Calculated properties

| Formula | Symmetry | Case | Functional | Remark | Result | observed |
|---|---|---|---|---|---|---|
| Ta2V3 | Fmmm | - | r²SCAN | without LO-TO splitting | maximum zone-center phonon frequency (no LO-TO splitting) 250 cm⁻¹ | - |
| AlGa3GeO8 | Cm | - | DD-r2SCANH | - | calculated direct band gap 6.192 eV | - |
| Mg4O7Zn3 | I4/mmm | - | GGA-PBEsol | - | single-crystal elastic constant C13 120.6 GPa; single-crystal elastic constant C33 276.6 GPa; single-crystal elastic constant C44 112.1 GPa; Voigt-Reuss-Hill Poisson ratio ν_VRH 0.260; speed of sound (longitudinal, polycrystalline) 7.746 km s⁻¹; speed of sound (shear waves, polycrystal) 4.409 km s⁻¹ | - |
| PbSn7 | P-43m | - | r²SCAN | - | electronic density of states near the Fermi level (within about 0.4 eV) 0.087 states/eV per atom; highest Γ-point phonon frequency of the simulation cell 180.9 cm⁻¹; ΔE_mix vs. Fd-3m Sn and Fd-3m Pb 13.77 meV per atom | - |
| AgAl3Sb2Te2 | P-4m2 | - | DFT-LDA | - | calculated bandgap energy 0.6 eV | - |
| MgO2Zn | P4/mmm | - | LMBJ | - | calculated direct band gap 5.413 eV | MgO2Zn (alloy, P63mc): band gap = 4.5 eV (film) |
| BiCo2Mn | Immm | - | r²SCAN | - | a-axis lattice constant 4.329 Å; unit cell dimension b 4.334 Å; unit-cell parameter c 6.125 Å; density ρ 11.04 g/cc; mean nearest-neighbour distance 2.651 Å; Co–neighbour distance averaged over the 8 closest atoms 2.652 Å | - |
| B2Ir3La | P6/mmm | - | AM05+U | - | electronic density of states near the Fermi level (within about 0.2 eV) 0.371 states/eV per atom | - |
| Cu2HfSe5Sr2 | C2/m | - | HLE16 | - | electron effective mass m* 0.65 mₑ | - |
| Cu2SSe3SiZn | Cm | +0.8% biaxial strain in the (001) plane | r²SCAN | without LO-TO splitting | maximum zone-center phonon frequency (no LO-TO splitting) 450 cm⁻¹ | - |
| CoGa2V | P4/mmm | - | GGA-PBEsol | - | Debye temperature from elastic constants 440.5 K | - |
| B3Nb | R-3m | - | GGA-PBEsol | - | min. optical phonon freq. at Γ (imag. as negative) 225.0 cm⁻¹ | - |
| cubic cuprous nitride | - | +2.25% biaxial strain in the (001) plane | WC | - | calculated bandgap energy 0.3 eV | unstrained Cu3N (Pm-3m): band gap = 1.75 eV |
| In3Ga2P5 | I-4m2 | - | r²SCAN | - | calculated bandgap energy 1.3 eV | - |
| La6LuO2Sc | Fm-3m | +1% biaxial strain in the (001) plane, other dimensions held | HISS+SOC | - | calculated bandgap energy 0.0 eV | - |
| Cu5SeZn | P4/mmm | on the lattice of Ni5ZnSe | r²SCAN | - | mean nearest-neighbour distance 2.417 Å; average distance from the Cu site to its first coordination shell 2.476 Å | - |
| LuHTeSe | Pm | - | rVV10 | - | volume 26 Å3/atom | - |
| AlPd2SrTi | I-4m2 | - | rVV10 | - | electronic density of states near the Fermi level (within about 0.2 eV) 1.257 states/eV per atom | - |
| MgSSe2Zn2 | Immm | - | GGA-PBEsol | - | volume 18 Å3/atom | - |
| Y3ScPt4 | P4/mmm | - | r²SCAN | - | ab-plane electron-phonon resistivity at 300 K 11.83 μΩ-cm; phonon-induced electrical resistivity in the c direction at 300 K 18.50 μΩ-cm; λ_e-ph 0.392; electron mean free path (EMFP) at 300 K 8.226 nm | - |
| BaHfSe3 | P-1 | - | optPBE-vdW | doubtful: the gap is so narrow that the bands may be inverted | electron effective mass m* 0.22 mₑ | - |
| Al2CaTe4 | I422 | - | HSE | - | calculated bandgap energy 2.1 eV | - |
| In2SSc2 | R-3m | -1.5% uniaxial strain along [11-20] | r²SCAN | - | min. optical phonon freq. at Γ (imag. as negative) 51.09 cm⁻¹ | - |
| CaGeNi | P4/nmm | - | GGA-PBEsol | - | volume 19 Å3/atom | - |